Computed values

crystal & space group & system & expt. & functional & remark & result \\
\hline
3R-molybdenum disulfide & No. 160 & - & MoS2 (phase not stated): Young's modulus 270 GPa (ultrathin 2D layer) & GFN1-xTB (tight binding) & doubtful: it relaxed to a cell whose proportions differ from the given one's by over 8% & G_Hill 26.11 GPa; isotropic Young's modulus in the Voigt–Reuss–Hill (VRH) scheme 67.25 GPa; C11 151.0 GPa; C12 44.15 GPa; C13 12.33 GPa \\
ordered Nb0.25Ta0.75O2 & No. 123 & - & - & MACE-MPA-0 (machine-learned potential) & - & C44 31.73 GPa \\
NiSrAs & No. 198 & - & - & PBE & - & formation energy from the elements -0.75 eV/atom \\
Ti3WO8 & No. 65 & - & - & PBE & - & net magnetic moment μ 0.06 μB per atom \\
inverse perovskite PbCa3O & - & +2% [110] uniaxial strain & - & r²SCAN & without LO-TO splitting & highest-frequency Γ mode without LO–TO splitting 301 cm-1 \\
ZnCd5S3Se3 & No. 156 & - & - & PBE+rVV10L & - & CBM effective mass 0.09 m₀ \\
Mg2Cd2I5Cl3 & - & sheet, +2% biaxial strain in its plane & - & PBE & - & ionization energy 6.23 eV \\
SnGeSiS6 & No. 9 & - & - & PBE & - & computed E_gap 1.66 eV \\
Al3In6Co3Ge & No. 194 & - & - & PBE & - & formation energy from the elements 0.05 eV/atom \\
Sn2TiS3Se3 & - & ultrathin sheet, uniaxial strain of +1% parallel to the shortest primitive vector, no Poisson relaxation & - & HSE06 & doubtful & conduction band minimum below the vacuum level 5.77 eV \\
Ni2CoSi6 & No. 164 & -0.75% isotropic strain within the (0001) plane & - & revPBE & - & average DOS within approximately ±0.2 eV of the Fermi level 0.206 states/eV per atom; strain energy per atom 1.514 meV atom⁻¹; mean in-plane normal stress in the tension-positive convention -2.461 GPa \\
Al7Ru2Nb3 & No. 69 & biaxially strained by -1.5% in the (100) plane, cell otherwise fixed & - & r²SCAN & - & average DOS within approximately ±0.4 eV of the Fermi level 0.634 states/eV per atom; strain energy per atom 9.006 meV atom⁻¹; mean in-plane normal stress in the tension-positive convention -6.107 GPa \\
SnZrBa2O6 & No. 123 & - & BaZr0.5Sn0.5O3 (alloy, Pm-3m): band gap 4.2 eV (UV-vis diffuse reflectance at room temperature) & PBE0 & - & computed E_gap 5.79 eV \\
ordered Ba0.5Sr0.5HfO3 & No. 123 & -1% [110] uniaxial strain & - & PBE & - & CBM effective mass 0.48 m₀ \\
TaSiC2 & No. 156 & +0.75% [0001] uniaxial strain & - & PBE & - & average strain perpendicular to the loading direction -0.156 % \\
ordered Si0.5Ge2.5N4 & No. 6 & biaxially strained by -3% in the (010) plane, cell otherwise fixed & - & PBE+D3(BJ) & - & harmonic mean of the directional hole effective masses 1.627 m₀ \\
ordered Hg0.5Zn0.5S0.5Te0.5 & No. 160 & under an applied pressure of 8 GPa & - & Stillinger-Weber (force field) & without LO-TO splitting & highest-frequency Γ mode without LO–TO splitting 433 cm-1 \\
InAlAsSb & Pmm2 & - & - & LDA & - & lowest ω_opt(Γ) (< 0 if imaginary) 57.67 cm-1 \\
β-GaS & P63/mmc & +3% biaxial strain in the (0001) plane & - & PBEsol+D3(BJ) & - & lowest ω_opt(Γ) (< 0 if imaginary) 29.06 cm-1 \\
HfSi3O8 & No. 3 & +1.5% isotropic strain within the (001) plane & - & PBE & doubtful & harmonic mean of the directional hole effective masses 2.201 m₀; strain energy per atom 5.752 meV atom⁻¹ \\
AlGa2As3 & No. 156 & - & - & MACE-MPA-0 (machine-learned potential) & without LO-TO splitting & highest-frequency Γ mode without LO–TO splitting 332 cm-1 \\
SnZnSeTe & P3m1 & - & - & PBEsol & doubtful: the gap is so narrow that the bands may be inverted & CBM effective mass 0.30 m₀ \\
CdSiO3 & C2/m & -1.5% biaxial strain in the (100) plane & - & PBE & doubtful & harmonic mean of the directional hole effective masses 2.114 m₀; strain energy per atom 4.478 meV atom⁻¹ \\
tin monoxide & - & ultrathin sheet, with the lattice vectors of CdO & - & PW91 & - & computed E_gap 2.15 eV \\
Ba2AgO6I & Fm-3m & - & - & PBE & - & formation energy from the elements -1.39 eV/atom \\
silica & No. 180 & - & - & r²SCAN & doubtful & harmonic mean of the directional hole effective masses 3.040 m₀ \\
ordered Mg0.5Hg0.5S5 & No. 12 & - & - & PBE+D3(BJ) & - & formation energy from the elements -0.12 eV/atom \\
ZrTiO4 & P-4m2 & at 4 GPa & - & PBE & doubtful & harmonic mean of the directional hole effective masses 1.175 m₀ \\
ordered Hf0.5Zr0.5Se1.5Te0.5 & No. 156 & -0.5% isotropic strain within the (0001) plane & - & r2SCAN+D3(BJ) & - & (0001) out-of-plane strain 0.214 % \\
Ga2TeSe & P-6m2 & - & GaTe0.5Se0.5 (alloy, monoclinic, C2/m): band gap 1.8 eV (nanostructure, photoluminescence) & HSE06@PBE & - & computed E_gap 0.75 eV \\
NbSi5C3Ge3 & No. 156 & +2.4% isotropic strain within the (0001) plane & - & rSCAN & - & computed E_gap 0.00 eV \\
ordered In0.375Ga0.375Al0.25N & No. 156 & - & - & LDA & doubtful: it includes the strain energy of another functional's geometry & formation energy from the elements -0.86 eV/atom \\